First-principles data

Task: estimate the HSEsol result for intermetallic Co<sub>5</sub>Ni<sub>3</sub> (I-4m2).
Answer: magnetic moment per atom 1.4 μ_B/atom

Task: estimate the PBEsol+DMFT result for Ti6CrSb2 (Amm2).
Answer: largest long-lived d-shell local moment in the paramagnetic state 0.227 μ_B, highest instantaneous on-site magnetic moment of the d electrons 1.975 μ_B and quasiparticle mass enhancement 1.243

Q: What does optPBE-vdW give for intermetallic Ba<sub>2</sub>Zn<sub>7</sub>Cd (P-4m2)?
A: The volume is 24 Å3/atom.

Q: What does LDA give for silicon (Ia-3) ([110] axis strained by +3%, remaining dimensions unchanged)?
A: The elastic strain energy is 8.693 meV per atom and the longitudinal stress in uniaxial tension (+) or compression (−) is 5.086 GPa.

Q: What does MS-PBEl give for NbSnPtS<sub>6</sub> (niobium tin platinum sulfide) (P3m1)?
A: The electronic density of states near the Fermi level (within about 0.2 eV) is 0.255 states/eV per atom.

Task: estimate the r²SCAN result for intermetallic Ti<sub>3</sub>Cu<sub>4</sub> (I4/mmm) (uniaxial strain ∥ [001]: -0.8%).
Answer: volume 14 Å3/atom
Experiment gives unstrained Ti3Cu4 (I4/mmm) a volume of 13.86 Å³/atom (diffraction).

Q: What does HSE06+BSE give for cubic TaPb<sub>2</sub>ScO<sub>6</sub> (Fm-3m)?
A: The refractive index at λ = 589 nm from the Bethe–Salpeter equation is 2.771.
When TaPb2ScO6 (perovskite) is measured, the refractive index is 2.489 (single crystal, at 590 nm, prism critical angle).

Task: estimate the GFN1-xTB (tight binding) result for WMoNb<sub>2</sub>S<sub>6</sub>Se<sub>2</sub> (P1) (-3% (001) biaxial strain).
Answer: volume 16 Å3/atom

Task: estimate the GGA-PBEsol result for intermetallic MgMnSn (P4/nmm) (ferromagnetic).
Answer: electronic density of states near the Fermi level (within about 0.4 eV) 0.647 states/eV per atom, spin polarisation near the Fermi level -22.57 % and highest spin moment of any atom 2.397 μ_B

Q: What does PBEsol+SOC give for CuLaSb<sub>2</sub>O<sub>7</sub>Cl (P4/mmm) (remark: doubtful: the average over energy may be far from the value at the Fermi level itself, and can even change the other way)?
A: The electronic density of states near the Fermi level (within about 0.4 eV) is 0.477 states/eV per atom.

Q: What does HSE give for Rb<sub>2</sub>MgMnF<sub>6</sub> (rubidium magnesium manganese fluoride) (P4/mmm) (+1.5% (001) biaxial strain) (remark: not the ground state)?
A: The volume is 15 Å3/atom.

Q: What does r²SCAN give for intermetallic TaNb<sub>2</sub>Mo<sub>8</sub> (C2/m) (+2% equibiaxial strain in (001), other strain components zero) (remark: doubtful)?
A: The elastic strain energy is 21.13 meV per atom.